Task: estimate the GGA-PBE result for BaMgF4 in Pmn21.
Answer: calculated smallest direct gap 5.814 eV
As measured, BaMgF4 (Cmc21) has an optical gap of 9.5 eV (absorption onset from transmission and excitation spectra).

Q: What does GGA-PBEsol give for tetragonal PbSnO$_{2}$Te in I4mm, #107?
A: The lattice constant a is 3.778 Å, the lattice constant c is 13.49 Å, the density is 8.377 g/cm³ and the mean distance to the nearest neighbour is 2.421 Å.

Q: What does rev-vdW-DF2 give for trigonal ordered MoS$_{1.5}$Se$_{0.5}$ in P3m1, #156 (on the lattice of Nb2S3Se) (remark: doubtful: the gap is so narrow that the bands may be crossed or inverted)?
A: The calculated band gap is 0.03 eV.
Measurements on MoS1.5Se0.5 (alloy, P63/mmc) find an optical gap of 1.79 eV (1 layer, photoluminescence).

Task: estimate the optB88-vdW result for vacancy-ordered double perovskite Cs2SnCl6 in Fm-3m (remark: doubtful).
Answer: hole mass (harmonic mean over directions) 1.839 m_e

Q: What does r²SCAN+D3(BJ) give for TaPI in P-6m2 (P-6m2 order with 35% unlike pairs)?
A: The formation energy is -0.30 eV per atom.

Task: estimate the GGA-PBEsol result for orthorhombic Pt$_{2}$NiAg$_{2}$Cu$_{7}$ in Pmmm, #47 (-2.4% biaxial strain in the (001) plane).
Answer: lattice constant a 3.527 Å, lattice constant b 3.703 Å, lattice constant c 11.57 Å, density 12.19 g/cm³, mean distance to the nearest neighbour 2.552 Å and shortest distance from Cu to its first shell of neighbours 2.543 Å

Task: estimate the GGA-PBEsol result for α-Hg in R-3m (remark: doubtful: the cell is unstable against strain in DFT).
Answer: elastic constant C11 30.21 GPa, elastic constant C12 35.58 GPa, elastic constant C13 32.06 GPa, elastic constant C33 34.99 GPa and elastic constant C44 -3.51 GPa
Measurements on Hg (R-3m) find a C11 of 36 GPa (trigonal, single crystal, solid mercury), a C12 of 28.9 GPa (rhombohedral, single crystal, 83 K, adiabatic), a C13 of 30.3 GPa (rhombohedral, single crystal, 83 K), a C33 of 50.5 GPa (rhombohedral, single crystal, 83 K, adiabatic) and a C44 of 12.9 GPa (rhombohedral, single crystal, 83 K).

Task: estimate the PBE+D3(BJ) result for beta-tridymite SiO$_{2}$ in P6$_{3}$/mmc, #194 (remark: doubtful).
Answer: hole mass (harmonic mean over directions) 1.471 m_e

Task: estimate the GFN1-xTB (tight binding) result for In3GaN4 in Cm (-2.4% biaxial strain in the (001) plane).
Answer: energy relative to the unstrained cell 7.121 meV/atom and mean in-plane stress, positive in tension -3.012 GPa

Q: What does GGA-PBEsol give for tetragonal Sr$_{2}$TiSnO$_{6}$ in P4/mmm, #123 (P4/mmm order with 33% unlike pairs)?
A: The volume is 12.6 Å³ per atom.

Task: estimate the GFN1-xTB (tight binding) result for trigonal InAl$_{2}$P$_{3}$ in P3m1, #156.
Answer: bulk modulus 69 GPa

Task: estimate the GGA-PBE result for hexagonal IrCo$_{7}$ in P$\bar{6}$m2, #187 (remark: doubtful: it includes the strain energy of another functional's geometry).
Answer: formation energy 0.06 eV per atom

Q: What does PBE+D3(BJ) give for trigonal NbRe$_{3}$S$_{4}$Se$_{4}$ in P3m1, #156?
A: The density of states within about 0.4 eV of the Fermi level is 0.744 states/eV per atom.

Task: estimate the GGA-PBEsol result for CdZnAl4O8 in F-43m.
Answer: shear modulus (Hill average) 81.90 GPa, Young's modulus (Hill average) 215.4 GPa, elastic constant C11 262.1 GPa, elastic constant C12 160.2 GPa and elastic constant C44 112.7 GPa

Task: estimate the SevenNet-l3i5 (machine-learned potential) result for tetragonal Ga$_{2}$S$_{2}$Te in I4$_{1}$md, #109.
Answer: volume 27.2 Å³ per atom

Q: What does MACE-MPA-0 (machine-learned potential) give for Cu3Au-type MnNi$_{3}$?
A: The shear modulus (Hill average) is 99.79 GPa, the Young's modulus (Hill average) is 255.0 GPa, the elastic constant C11 is 285.9 GPa, the elastic constant C12 is 144.1 GPa and the elastic constant C44 is 125.5 GPa.